Calculated properties

When ScAsSe₂S (space group Pnma) is calculated with evGW0, the calculated band gap is 2.26 eV.
When Cs₂Sc(HPO₃)₂F (space group P3̄m1) is calculated with G0W0 with spin-orbit coupling, the calculated band gap is 8.54 eV.
We ran DD-r2SCANH with spin-orbit coupling on cuprite dicopper oxide and found that its calculated band gap is 1.75 eV. Measurements on it find a band gap of 2.17 eV (0 K, direct).
We ran DFT-HSE06 on Zn3CoS4 (space group P-43m) and found that its calculated band gap is 3.11 eV.
We ran HSE06+D3 on As₂Te₂Se (space group R3̄m) and found that its calculated band gap is 0.70 eV. When As2Te2Se (amorphous) is measured, the optical gap is 0.83 eV (298 K, glass; edge at 15% transmission, 0.178 cm thick (absorption about 8 cm-1), optical transmission).
When TlAg₄In₃S₈ (space group P4̄m2) is calculated with r2SCAN+rVV10, the calculated band gap is 0.30 eV.
We ran DFT-r2SCAN on RbBC₄N₄ (rubidium tetracyanoborate) (space group I4₁/a) and found that its calculated band gap is 6.71 eV.
When RhPS (space group P213) is calculated with DD-r2SCANH with spin-orbit coupling, the calculated band gap is 2.01 eV.
We ran DFT-HSE06 on Ga3O4 (space group C2/m) and found that its calculated band gap is 3.57 eV.
We ran DFT-HSE06 on half-Heusler TaIrSn and found that its calculated band gap is 1.61 eV. As measured, TaIrSn (F-43m) has an optical gap of 2.4 eV (diffuse reflectance).
When AlN (aluminium nitride) (space group P4₂/mnm) is calculated with DFT-HSE06, the calculated band gap is 5.22 eV. Experimentally, AlN (phase not stated) has a band gap of 6.28 eV (5 K, direct, optical absorption).
When CrF₂ (chromium difluoride) (space group P4₂/mnm) is calculated with DFT-HSE06, the calculated band gap is 3.88 eV.
We ran DFT-HSE06 on Ag₃AuIn₂Ga₂Te₈ (space group P4̄) and found that its calculated band gap is 0.89 eV.
When YGa(BO₃)₂ (space group R3̄) is calculated with DD-r2SCANH with spin-orbit coupling, the calculated band gap is 8.70 eV.
When TiRe₂O₆ (space group P3̄1m) is calculated with DFT-r2SCAN, the calculated band gap is 0.00 eV.
We ran DFT-HSE06 on Ge₇Se₈ (space group Amm2) and found that its calculated band gap is 0.85 eV.
We ran DFT-r2SCAN on LiTaRe₄ (space group F4̄3m) and found that its calculated band gap is 0.00 eV.
We ran DFT-r2SCAN on Na₇Ca₂Pd (space group P4/nmm) and found that its calculated band gap is 0.00 eV.
When Cu₂CdGeTe₃S (space group Cm) is calculated with DFT-HSE06, the calculated band gap is 0.76 eV.
We ran DFT-HSE06 on LiGd₃W₃SiO₁₆ (space group P4̄) and found that its calculated band gap is 5.08 eV.
We ran r2SCAN+rVV10 on Sr4BiAsO (space group I4mm) and found that its calculated band gap is 1.43 eV.
When Cu₂ZnSiSe₄ (copper zinc silicon selenide) (space group I4̄) is calculated with DD-RSH-CAM with spin-orbit coupling, the calculated band gap is 2.41 eV. Experimentally, Cu2ZnSiSe4 (Pmn21) has a band gap of 2.35 eV (roughly, a direct gap, at room temperature, by electrolyte electroreflectance, on a single crystal).
We ran r2SCAN+rVV10 on SnGeS2 (space group P21/m) and found that its calculated band gap is 0.95 eV.
We ran r2SCAN+rVV10 on Tl₃SbS₃ (space group R3m) and found that its calculated band gap is 1.59 eV. When it is measured, the band gap is 1.48 eV (direct).
We ran DFT-HSE06 on CaSn(BO₃)₂ (space group R3̄) and found that its calculated band gap is 5.88 eV.
When K₂CdZnP₂ (space group Pmma) is calculated with DFT-HSE06, the calculated band gap is 1.34 eV.
When AcAlO₃ (space group Pm3̄m) is calculated with DD-RSH-CAM with spin-orbit coupling, the calculated band gap is 6.55 eV.
We ran DD-RSH-CAM with spin-orbit coupling on Be₇GeN₆ (space group C222) and found that its calculated band gap is 5.30 eV.
We ran DFT-HSE06 on SnO₂ (stannic oxide) (space group I4̄3m) and found that its calculated band gap is 4.18 eV. Experiment gives SnO2 (rutile, P42/mnm) a band gap of 3.5 eV.
We ran DFT-HSE06 on AlH₃ (aluminium hydride) (space group R3̄c) and found that its calculated band gap is 3.46 eV. Experiment gives AlH3 (R-3c) an optical gap of 3.72 eV (powder, UV-vis diffuse reflectance absorption edge).
We ran DFT-HSE06 on ScAlO₃ (scandium orthoaluminate) (space group P6₃cm) and found that its calculated band gap is 6.34 eV.
We ran DFT-HSE06 on ordered Ge₀.₇₅Si₀.₂₅O₂ (space group C2/m) and found that its calculated band gap is 4.44 eV.